Calculated properties

According to hybrid DFT (HSE06), the layered LiRhO₂ (112̄0) surface (4.6 Å film) (remark: doubtful: the run may have ended in a false, metastable or unconverged electronic or spin state) has an ionization potential of 4.9 eV.
At the HSE06+D3 level, a nanosheet of monoclinic TeO₃ [C2/m, No. 12] (1 layer) shows an ionization potential of 10.5 eV.
At the HSE12s level, a substitutional oxygen impurity at the chlorine site (OCl) in a sheet of TeAsCl (1 in 12) (remark: doubtful) shows an ionization potential of 5.6 eV.
At the r2SCAN+rVV10 level, the tetragonal In₂AlAsSb₂ (100) surface [I4̄m2, No. 119] (4.4 Å film) shows an ionization potential of 5.1 eV.
At the HSE06+D3 level, a nanosheet of rhombohedral CaPS₃ [R3̄, No. 148] (1 layer) shows an ionization potential of 7.6 eV.
According to MS-B86bl, a nanosheet of monoclinic SnGeS₃ [P2₁/c, No. 14] (1 layer) has an ionization potential of 5.6 eV.
According to DFT (PBEsol), the (110) surface of TiRhAs [F-43m] (4.1 Å film) has an ionization potential of 4.2 eV.
According to hybrid DFT (HSE06), the rhombohedral InAl₄N₂P₃ (112̄0) surface [R3m, No. 160] (7.3 Å film) has an ionization potential of 5.8 eV.
According to hybrid DFT (HSE06), the orthorhombic BeZnS₂ (110) surface [Pmn2₁, No. 31] (9.7 Å film) has an ionization potential of 6.2 eV.
According to SCAN, the monoclinic SbAlTe₃ (010) surface [P2₁/m, No. 11] (4.0 Å film) has an ionization potential of 5.6 eV.
At the hybrid DFT (HSE06) level, the (0001) surface of Li2NiO2 [P-3m1] (14.8 Å film) shows an ionization potential of 3.9 eV.
According to DFT (r2SCAN), the monoclinic AgHg₂InS₄ (010) surface [Cm, No. 8] (6.2 Å film) has an ionization potential of 5.7 eV.
At the DFT (r2SCAN) level, a substitutional cobalt impurity at the rhodium site (CoRh) in a sheet of RhAlCl₆ (1 in 4) shows an ionization potential of 7.3 eV.
At the HSEsol level, the (001) surface of SrAuP [P213] (9.8 Å film) shows an ionization potential of 4.1 eV.
At the DFT (PBEsol) level, the (010) surface of InAlS2 [Ima2] (4.5 Å film) shows an ionization potential of 5.4 eV.
According to DFT (PBEsol), the (001) surface of KAlS2 [C2/c] (10.1 Å film) has an ionization potential of 5.7 eV.
At the HISS+SOC level, the orthorhombic RbHg₂InTe₄ (010) surface [I222, No. 23] (8.8 Å film) shows an ionization potential of 6.1 eV.
According to GAM, the (11-20) surface of CaCuSb [P63/mmc] (6.6 Å film) has an ionization potential of 4.1 eV.
According to DFT (r2SCAN), the orthorhombic CsTlCu₂Cl₄ (010) surface [I222, No. 23] (11.9 Å film) has an ionization potential of 5.4 eV.
At the DFT (LDA) level, the rhombohedral AcOH (101̄0) surface [R3̄m, No. 166] (6.0 Å film) shows an ionization potential of 4.1 eV.
At the WC level, the monoclinic Rb₂Se₅ (010) surface [C2/m, No. 12] (21.2 Å film) shows an ionization potential of 4.3 eV.
At the DFT (r2SCAN) level, the tetragonal AuTlS₂ (100) surface [P4/mbm, No. 127] (14.8 Å film) shows an ionization potential of 5.3 eV.
According to HSE12s, the orthorhombic In₂AlP₃ (010) surface [Cmc2₁, No. 36] (10.5 Å film) has an ionization potential of 5.5 eV.
According to PBEsol+D3(BJ), the orthorhombic CsAuTe (001) surface [Pmma, No. 51] (14.5 Å film) has an ionization potential of 3.0 eV.
According to hybrid DFT (HSE06), the (11-20) surface of BaSbAsO6 [P312] (10.3 Å film) has an ionization potential of 8.0 eV.
At the v2-sregTM level, a nanosheet of hexagonal GeS [P6₃mc, No. 186] (3 layers) (remark: doubtful) shows an ionization potential of 6.2 eV. Experimentally, GeS (orthorhombic (GeS-type, Pnma)) has an ionisation energy of 5.7 eV (photoemission).
At the DFT (LDA) level, a nanosheet of Pt₃PdSe₈ shows an ionization potential of 5.9 eV.
At the hybrid DFT (HSE06) level, the orthorhombic LiFeO₃ (100) surface [Pnna, No. 52] (7.1 Å film) (remark: not the ground state) shows an ionization potential of 7.7 eV.
According to DFT (LDA), the (100) surface of La2OSe2 [Cmc21] (6.2 Å film) has an ionization potential of 4.5 eV.
According to hybrid DFT (HSE06), the (11-20) surface of HNiOCl [P63mc] (6.6 Å film) has an ionization potential of 7.9 eV.
At the r2SCAN+D3(BJ) level, a nanosheet of monoclinic Hf₃Zr₂S₅Se₅ [Cm, No. 8] (2 layers) shows an ionization potential of 6.1 eV.
According to DFT (PBEsol), the tetragonal ZnO (110) surface [I4/m, No. 87] (11.6 Å film) has an ionization potential of 5.9 eV. In experiments on ZnO (P63mc), the ionisation energy is 8 eV (approximate).